Calculations on Al2InGaO6 (P-3m1) (+1.5% uniaxial strain along [0001]) with GGA-PBE yield a calculated minimum direct band gap of 2.997 eV.
Calculations on HfSiC2 (P63mc) (at 7.5 GPa) with HSE06@PBE yield a calculated minimum direct band gap of 1.757 eV.
Calculations on 21R-SiC ((0001) in-plane biaxial strain of +0.8%) with PBEsol+D3(BJ) yield a calculated minimum direct band gap of 2.827 eV. Experiment gives unstrained SiC (3C, F-43m) a smallest direct gap of 6.0 eV (298 K).
With GGA-PBEsol, we obtain for ordered ZnSe₀.₅Te₀.₅ (R3m) a calculated minimum direct band gap of 0.505 eV. As measured, ZnSe0.5Te0.5 (alloy, F-43m) has a band gap of 2.12 eV.
Calculations on Ba₃SrNb₂O₉ (P-3m1) ([0001] axis strained uniaxially by +1%) with GGA-PBEsol yield a calculated minimum direct band gap of 3.090 eV.
Calculations on GeBi₂Sb₂S₇ (P3m1) with LDA yield a calculated minimum direct band gap of 0.379 eV.
With HSE, we obtain for ordered Zr₀.₂₅Ti₀.₇₅O₂ (P2/m) a calculated minimum direct band gap of 3.667 eV.
Calculations on wurtzite GeC (at a pressure of 1.5 GPa) with r²SCAN+D3(BJ) yield a calculated minimum direct band gap of 3.433 eV.
Calculations on cuprite (Cu₂O) ([110] axis strained uniaxially by +4.5%) with HSE yield a calculated minimum direct band gap of 1.990 eV. When unstrained Cu2O (cubic, Pn-3m) is measured, the band gap is 2.17 eV (298 K).
Calculations on Ba₂ZrHfO₆ (P4/mmm) with GW (G0W0 from PBE) yield a calculated minimum direct band gap of 4.842 eV.
With PBE0@PBE, we obtain for Mo4SSe7 (Cm) a calculated minimum direct band gap of 2.267 eV.
Calculations on antiperovskite Rb₃AuO (Pm-3m) with GGA-PBE (remark: doubtful: the gap is so narrow that the bands may be crossed or inverted) yield a calculated minimum direct band gap of 0.217 eV.
Calculations on Mg3SeTe2 (Imm2) (-1.5% uniaxial strain along [100]) with LDA yield a calculated minimum direct band gap of 1.903 eV.
With GGA-PBE, we obtain for ordered Ge₂.₅Si₀.₅N₄ (I-4) ((100) in-plane biaxial strain of -1.5%) a calculated minimum direct band gap of 2.436 eV.
Calculations on Te₈O (C2) with GGA-PBE yield a calculated minimum direct band gap of 0.652 eV.
With GGA-PBEsol, we obtain for ThGeO₄ (I4₁/amd) (uniaxially strained by -3% along [100], zero transverse strain) a calculated minimum direct band gap of 4.062 eV.
With AM05, we obtain for Mg₄SnSiO₈ (P2/m) a calculated minimum direct band gap of 3.383 eV.
Calculations on BiSbTe₃ (R3m) with rev-vdW-DF2 (remark: doubtful: the gap is so narrow that the bands may be crossed or inverted) yield a calculated minimum direct band gap of 0.075 eV.
With HSE06@PBE, we obtain for antifluorite K₂Te a calculated minimum direct band gap of 2.844 eV.
With GW (G0W0 from PBE), we obtain for wurtzite ZnO (P63mc) a calculated minimum direct band gap of 1.965 eV. Experimentally, it has a band gap of 3.4 eV.
With GGA-PBE, we obtain for Ge₂CN₄ (Aea2) a calculated minimum direct band gap of 3.543 eV.
With HSE03, we obtain for HCoO₂ (Pmn2₁) (lattice fixed to that of HFeO₂) a calculated minimum direct band gap of 2.274 eV.
Calculations on ordered Mg₀.₅Cd₀.₅S (R-3m) (at a pressure of 4 GPa) with HSE06@PBE yield a calculated minimum direct band gap of 2.643 eV.
With GGA-PBEsol, we obtain for Cd₃BeSe₃Te (P3m1) a calculated minimum direct band gap of 0.786 eV.
Calculations on InVO₄ (Cmmm) (lattice fixed to that of GaVO₄) with LDA yield a calculated minimum direct band gap of 0.808 eV.
With optB88-vdW, we obtain for 2H-WSe₂ ((0001) plane strained biaxially by -3.6%, remaining dimensions unchanged) a calculated minimum direct band gap of 1.728 eV. Experimentally, WSe2 (P63/mmc) has a smallest direct gap of 1.69 eV (as the energy of the A exciton, extrapolated to 0 K, by reflectance contrast spectroscopy, on a flake 20 nm thick).
Calculations on Mn₂ZrTiO₆ (R3) with LDA yield a calculated minimum direct band gap of 1.356 eV.
Calculations on La₂YAlO₆ (R-3) with HSE yield a calculated minimum direct band gap of 6.228 eV.
With r²SCAN, we obtain for GaTiTaO₆ (P4₂nm) (at a pressure of 7.5 GPa) a calculated minimum direct band gap of 2.349 eV.
With GW (G0W0 from PBE), we obtain for BiBr (C2/m) (remark: doubtful: the step to a band edge, which was taken from another method's bands, may not hold here) a calculated minimum direct band gap of 1.426 eV.
Calculations on rock salt LaN (Fm-3m) with SCAN yield a calculated minimum direct band gap of 0.186 eV.
Calculations on Ca₂BiNbO₆ (Amm2) (lattice fixed to that of Sr₂BiNbO₆) with r²SCAN yield a calculated minimum direct band gap of 3.594 eV.